monoclinic Ta5Mo2 intermetallic [C2/m, #12]; r2SCAN; length of lattice vector a: 10.33 Å; unit cell dimension b: 3.241 Å; c: 7.310 Å; mass per unit volume: 15.06 g/cm³; mean NN distance: 2.746 Å; β (conventional cell): 98.92 °
tetragonal KAlSe2 (potassium aluminum selenide) [I-42d, #122], external pressure of 4 GPa; HSE06; length of lattice vector a: 7.122 Å; c: 8.031 Å; mass per unit volume: 3.653 g/cm³; mean NN distance: 2.554 Å; shortest center-to-vertex distance in the K coordination polyhedron: 3.141 Å; maximum distance from K to its first-shell neighbors: 3.141 Å
monoclinic InCrO2 (indium chromium oxide) [C2/m, #12], -0.75% equibiaxial strain in (010); r2SCAN; length of lattice vector a: 5.112 Å; unit cell dimension b: 3.015 Å; c: 6.705 Å; mass per unit volume: 6.599 g/cm³; mean NN distance: 2.054 Å; shortest center-to-vertex distance in the In coordination polyhedron: 2.235 Å
monoclinic Y6As5S [C2/m, #12], +2% equibiaxial strain in (001); r2SCAN; length of lattice vector a: 7.218 Å; unit cell dimension b: 12.50 Å; c: 7.001 Å; mass per unit volume: 5.262 g/cm³; mean NN distance: 2.908 Å; shortest center-to-vertex distance in the Y coordination polyhedron: 2.901 Å
tetragonal GeSb2Te4 (GST124) [I-4m2, #119]; r2SCAN; length of lattice vector a: 6.079 Å; c: 12.04 Å; mass per unit volume: 6.169 g/cm³; mean NN distance: 3.008 Å [experiment: GeSb2Te4 (stable, layered, R-3m): density = 6.467 g/cm³ (calculated from lattice parameters)]
orthorhombic Ta3MoSi2 (tantalum molybdenum silicide) [Fmm2, #42]; r2SCAN; length of lattice vector a: 5.045 Å; unit cell dimension b: 8.609 Å; c: 8.655 Å; mass per unit volume: 12.28 g/cm³; mean NN distance: 2.580 Å
orthorhombic CsAlTe2 (cesium aluminum telluride) [Immm, #71], external pressure of 8 GPa; HSE06; length of lattice vector a: 6.080 Å; unit cell dimension b: 7.410 Å; c: 10.96 Å; mass per unit volume: 5.583 g/cm³; mean NN distance: 2.768 Å; shortest center-to-vertex distance in the Cs coordination polyhedron: 3.438 Å
Mn2FePtPd2 [P4mm], +3% uniaxial strain along [110]; r2SCAN (remark: not the ground state); length of lattice vector a: 2.926 Å; c: 10.38 Å; mass per unit volume: 10.72 g/cm³; mean NN distance: 2.658 Å; shortest center-to-vertex distance in the Fe coordination polyhedron: 2.619 Å; maximum distance from Fe to its first-shell neighbors: 2.926 Å
cubic BaPtZn3 intermetallic [Pm-3m, #221]; r2SCAN; length of lattice vector a: 4.890 Å; mass per unit volume: 7.506 g/cm³; mean NN distance: 2.648 Å
Ta3W13 [Amm2], at 5 GPa; r2SCAN; length of lattice vector a: 6.348 Å; unit cell dimension b: 8.984 Å; c: 8.991 Å; mass per unit volume: 18.99 g/cm³; mean NN distance: 2.736 Å; shortest center-to-vertex distance in the Ta coordination polyhedron: 2.746 Å
trigonal K4Na5Fe3F18 (potassium sodium iron fluoride) [P-3m1, #164]; PBE+U; length of lattice vector a: 5.912 Å; c: 15.33 Å
rhombohedral In7GaAs5Sb3 [R3m, #160]; r2SCAN; length of lattice vector a: 4.401 Å; c: 86.38 Å; mass per unit volume: 5.546 g/cm³; mean NN distance: 2.645 Å
Au6In5 [C2/m]; r2SCAN; length of lattice vector a: 28.80 Å; unit cell dimension b: 4.458 Å; c: 3.643 Å; mass per unit volume: 12.52 g/cm³; mean NN distance: 2.761 Å; β (conventional cell): 95.49 °
monoclinic Ag2ZnGa2S5 (silver zinc gallium sulfide) [Cm, #8], -1% equibiaxial strain in (001); r2SCAN; length of lattice vector a: 19.88 Å; unit cell dimension b: 3.736 Å; c: 5.871 Å; mass per unit volume: 4.619 g/cm³; mean NN distance: 2.317 Å; shortest center-to-vertex distance in the Ag coordination polyhedron: 2.503 Å
trigonal Sc4Ni6SiGe [P-3m1, #164], +0.8% [11-20] uniaxial strain; r2SCAN; length of lattice vector a: 4.987 Å; c: 7.730 Å; mass per unit volume: 6.281 g/cm³; mean NN distance: 2.523 Å; shortest center-to-vertex distance in the Ge coordination polyhedron: 2.453 Å; maximum distance from Ge to its first-shell neighbors: 2.458 Å
Ni5Al3 [P3m1], spins ferromagnetic; PBEsol; length of lattice vector a: 2.640 Å; c: 15.79 Å; mass per unit volume: 6.524 g/cm³; mean NN distance: 2.430 Å [experiment: Ni5Al3 (Cmmm): density = 6.7 g/cm³]
trigonal Co2PtCu4Al3 intermetallic [P3m1, #156]; r2SCAN; length of lattice vector a: 4.062 Å; c: 10.00 Å; mass per unit volume: 7.530 g/cm³; mean NN distance: 2.423 Å
orthorhombic Au6Sn2Bi3Sb (gold tin bismuth antimonide) [Amm2, #38], -0.8% [001] uniaxial strain; r2SCAN; length of lattice vector a: 5.800 Å; unit cell dimension b: 5.794 Å; c: 17.35 Å; mass per unit volume: 12.35 g/cm³; mean NN distance: 2.841 Å; shortest center-to-vertex distance in the Bi coordination polyhedron: 2.864 Å
monoclinic AuCl3 (gold trichloride) [P2_1/c, #14]; rev-vdW-DF2; length of lattice vector a: 6.423 Å; unit cell dimension b: 10.96 Å; c: 6.439 Å; mass per unit volume: 4.858 g/cm³; mean NN distance: 2.301 Å; β (conventional cell): 113.9 ° [experiment: a = 6.57, b = 11.04, c = 6.44 Å (X-ray cell quoted from Acta Cryst. 11, on the paper's own axes), density = 4.7 g/cm³ (monoclinic, 298 K)]
rhombohedral Pd6Se (palladium selenide) [R-3m, #166], -2% [1-100] uniaxial strain; r2SCAN; length of lattice vector a: 4.388 Å; c: 19.02 Å; mass per unit volume: 11.07 g/cm³; mean NN distance: 2.631 Å; shortest center-to-vertex distance in the Pd coordination polyhedron: 2.562 Å; maximum distance from Pd to its first-shell neighbors: 3.225 Å
monoclinic Mg8Pd2Ag4SnSi [C2/m, #12], external pressure of 9 GPa; r2SCAN; length of lattice vector a: 15.08 Å; unit cell dimension b: 4.471 Å; c: 7.804 Å; mass per unit volume: 6.303 g/cm³; mean NN distance: 2.688 Å; shortest center-to-vertex distance in the Si coordination polyhedron: 2.711 Å
monoclinic B2SbAs [Cm, #8]; HSE06; length of lattice vector a: 13.15 Å; unit cell dimension b: 3.522 Å; c: 8.446 Å; mass per unit volume: 5.785 g/cm³; mean NN distance: 2.117 Å; β (conventional cell): 106.0 °
orthorhombic Sc8AlInBi2N4 [Imm2, #44], +2% equibiaxial strain in (001); r2SCAN; length of lattice vector a: 3.387 Å; unit cell dimension b: 29.41 Å; c: 5.673 Å; mass per unit volume: 5.732 g/cm³; mean NN distance: 2.451 Å; shortest center-to-vertex distance in the In coordination polyhedron: 3.142 Å
2H-zinc sulphide; HSE06; length of lattice vector a: 3.835 Å; c: 6.281 Å; mass per unit volume: 4.045 g/cm³; mean NN distance: 2.349 Å; shortest center-to-vertex distance in the Zn coordination polyhedron: 2.349 Å; maximum distance from Zn to its first-shell neighbors: 2.355 Å [experiment: a = 3.82, c = 6.238 Å (wurtzite), density = 4.09 g/cm³ (wurtzite 2H, X-ray density)]